Compound; Symmetry; Case; experimental value; Theory; Remark; Average volume per atom [Å^3/atom]
NbAl; I41/amd, No. 141; -; -; SevenNet-l3i5 (machine-learned potential); -; 17
Mn2PtO6; P42/mnm; -; -; PBE+U; -; 10
MnP-type WP; -; at p = 12 GPa; WP (Pnma) at ambient pressure: volume = 14.39 Å³/atom (diffraction); PET-MAD-S 1.6 (machine-learned potential); -; 14
Ag2In; Cm, No. 8; -1.2% equibiaxial strain in (001); -; MACE-MPA-0 (machine-learned potential); -; 20
YCo9In2; P4/mbm, No. 127; -; -; PBE; -; 14
ordered PbS0.5Se0.5; P4/nmm, No. 129; -1.5% equibiaxial strain in (001); -; PET-MAD-S 1.6 (machine-learned potential); -; 27
Ta2NbMoCo8; P3m1, No. 156; +0.8% equibiaxial strain in (0001); -; PBE; -; 13
rock-salt ScSb; -; -; volume = 24.87 Å³/atom (diffraction); PBEsol; -; 24
TiRuO3; R3c, No. 161; -; -; r2SCAN; -; 10
BaHg2As2; I4/mmm, No. 139; -; -; PET-OMat-S (machine-learned potential); -; 28
Sn3SeTe2; I4/mmm, No. 139; -; -; PET-OMat-S (machine-learned potential); -; 31
ordered SrZr0.5Ti0.5O3; Fm-3m, No. 225; uniaxial [111] strain of +1%; -; PBEsol; -; 13
ordered Hf0.5Zr0.5O2; I41/a, No. 88; uniaxial [001] strain of +1.2%; -; PET-OMat-S (machine-learned potential); -; 12
ordered CuSe0.5Te0.5; P-6m2, No. 187; -; -; PET-OMAD-S (machine-learned potential); -; 18
hexagonal CoS; -; -; volume = 12.66 Å³/atom (diffraction); PBEsol; -; 12
ZrTi4V2N7; R3m, No. 160; +1% equibiaxial strain in (0001); -; PBE; -; 10
LiNb2O5; Cmmm, No. 65; uniaxial [010] strain of +1.5%; -; MACE-MPA-0 (machine-learned potential); doubtful: it relaxed to a cell whose proportions differ from the given one's by over 8%; 13
Nb3Sn; Pm-3m, No. 221; at p = 1.5 GPa; Nb3Sn (Pm-3n) at ambient pressure: volume = 18.49 Å³/atom (diffraction); PBE; -; 19
SrEuAl8; Cmmm, No. 65; -; -; PBE; -; 22
ZrMo2ReS8; P3m1; +2.4% biaxial strain in the (0001) plane; -; GFN1-xTB (tight binding); doubtful: it relaxed to a cell whose proportions differ from the given one's by over 8%; 19
Hf3Si3N8; C2, No. 5; -; -; PBEsol; -; 12
Ca3CS; Pm-3m, No. 221; -; -; PBEsol; -; 23
AuReO4; I41/a, No. 88; -; -; r2SCAN; doubtful: it relaxed to a cell whose proportions differ from the given one's by over 8%; 14
rock-salt TiN; Fm-3m; -; volume = 9.49 Å³/atom (diffraction); RPBE; -; 10